Calculated properties

revTPSS gives Bi2TiAlO6 [#123] a D(E) averaged from about 0.2 eV below to about 0.2 eV above EF of 0.324 states/eV per atom.

PBE+D3(BJ)-ATM predicts that ordered In0.25Ga0.25Al0.5N [#187] (external pressure of 8 GPa) has a directional harmonic mean hole mass ⟨1/mh*⟩⁻¹ of 0.589 mₑ.

GGA-PBE gives Ir11Ni [#187] (uniaxial [1-100] strain of -1.2%) a D(E) averaged from about 0.4 eV below to about 0.4 eV above EF of 1.284 states/eV per atom and a longitudinal stress in uniaxial tension (+) or compression (−) of -6.231 GPa.

GGA-PBE gives TiTaW [#74] (uniaxial [001] strain of -2.4%) a theoretical bandgap of 0.0 eV.

GGA-PBE predicts that Mg4Al6O12S [#217] (lattice fixed to that of Cd4Al6O12S) has a nearest-neighbor distance averaged over all atoms of 1.897 angstrom and an average nearest-neighbor distance at the 3-coordinate Mg site of 2.083 angstrom.

LDA+SOC predicts that AlB2-type tantalum diboride [#191] has a theoretical bandgap of 0.0 eV. In the lab, it shows a band gap of 0 eV (metallic, no gap).

rev-vdW-DF2 gives ZrTaInC [#187] a theoretical bandgap of 0.0 eV.

PBE+D3(BJ) predicts that TaMoS3Se [#156] (under biaxial strain of +1% in the (0001) plane) has a perpendicular strain ε⊥ along the (0001) normal of -0.282 %.

PBE0 gives GeSi2O6 [#21] a theoretical smallest direct gap of 7.146 eV.

TPSS gives cubic strontium zirconium trioxide [#221] (under biaxial strain of +3% in the (111) plane) an electron effective mass m* of 0.49 mₑ.

GGA-PBEsol gives TaSiC2 [#186] a unit cell dimension a of 3.190 angstrom, a c of 11.05 angstrom, a ρ of 7.949 g/cc and a nearest-neighbor distance averaged over all atoms of 1.956 angstrom.

GGA-PBE gives Pt2CuAl5 [#6] (remark: doubtful: it includes the strain energy of another functional's geometry) an E_form of -0.5 eV per atom.

CHGNet 0.3.0 (machine-learned potential) gives CoNi2Si6 [#139] (external pressure of 6 GPa) a cell volume per atom of 13 Å^3/atom.

DFT-LDA predicts that wurtzite mercury(II) telluride [#186] (under biaxial strain of +2.4% in the (11-20) plane) has a theoretical bandgap of 0.0 eV. Experimentally, unstrained HgTe (F-43m) has a band gap of 0 eV (a semimetal, at an unstated temperature).

GGA-PBEsol gives LaBiFe2O6 [#146] (remark: doubtful) an E_form of -1.9 eV per atom.

GFN1-xTB (tight binding) predicts that 4H-carborundum (uniaxial [0001] strain of -2%) has a cell volume per atom of 11 Å^3/atom. Experimentally, unstrained SiC (R3m) has a volume of 10.36 Å³/atom (diffraction).

GGA-PBEsol gives Zn5S4Se [R3m] (at 6 GPa) a theoretical bandgap of 1.8 eV.

GGA-PBEsol gives Sr2HfZrO6 [Pmna] (remark: doubtful: it includes the strain energy of another functional's geometry) an E_form of -3.4 eV per atom.

r²SCAN predicts that germanium [#194] has a D(E) averaged from about 0.2 eV below to about 0.2 eV above EF of 0.426 states/eV per atom.

GGA-PBE gives InBN2 [R3m] (remark: doubtful) a static relative permittivity of 76.

r²SCAN gives W2MoGe3Si3 [#107] (under biaxial strain of +1% in the (001) plane) a cell volume per atom of 14 Å^3/atom.

GGA-PBEsol predicts that In2ScAlO6 [#123] has a D(E) averaged from about 0.2 eV below to about 0.2 eV above EF of 0.373 states/eV per atom.

GGA-PBE gives Hf2SnSe6 [#71] (external pressure of 2 GPa) a unit cell dimension a of 4.849 angstrom, a b lattice parameter of 6.758 angstrom, a c of 13.11 angstrom, a ρ of 7.340 g/cc, a nearest-neighbor distance averaged over all atoms of 2.772 angstrom and a smallest first-neighbour distance of selenium of 2.698 angstrom.

PET-OMat-S (machine-learned potential) gives alpha-caesium lead chloride (under biaxial strain of -1.6% in the (111) plane) an energy relative to the unstrained structure of 1.436 meV atom⁻¹ and an average in-plane stress (σxx + σyy)/2 (tensile > 0) of -0.370 GPa.

GFN1-xTB (tight binding) gives ordered Si0.5Ge0.5 [#156] (uniaxial [0001] strain of +0.75%) a lowest Γ-point phonon frequency excluding acoustic modes (imaginary reported as negative) of 38.92 1/cm.

DFT-LDA predicts that Ti4CN3 [C2/m] (-1.2% biaxial strain in the (001) plane) has a D(E) averaged from about 0.2 eV below to about 0.2 eV above EF of 0.357 states/eV per atom.

GGA-PBEsol gives NbRu [#187] (lattice fixed to that of MoRu) a nearest-neighbor distance averaged over all atoms of 2.710 angstrom and an average nearest-neighbor distance at the 12-coordinate Nb site of 2.725 angstrom.

GGA-PBEsol gives osmium monosilicide [#221] a cell volume per atom of 13 Å^3/atom. Experimentally, OsSi (P213) has a volume of 13.22 Å³/atom (diffraction).

GGA-PBE predicts that H4MnO2BrCl [#8] (uniaxial [010] strain of +0.5%) (remark: doubtful) has a directional harmonic mean hole mass ⟨1/mh*⟩⁻¹ of 2.051 mₑ.

PET-MAD-S 1.6+D3(BJ) (machine-learned potential) predicts that TiSiC2 [P63mc] (+1.6% biaxial strain in the (11-20) plane) has an energy relative to the unstrained structure of 7.242 meV atom⁻¹ and an average in-plane stress (σxx + σyy)/2 (tensile > 0) of 6.203 GPa.

HSE06@PBE gives BaCdN2C2S2Cl2 [#6] (lattice fixed to that of BaPbN2C2S2Cl2) a theoretical bandgap of 2.7 eV.

MACE-MPA-0 (machine-learned potential) predicts that LiAu2PbSn2 [#160] has a cell volume per atom of 25 Å^3/atom.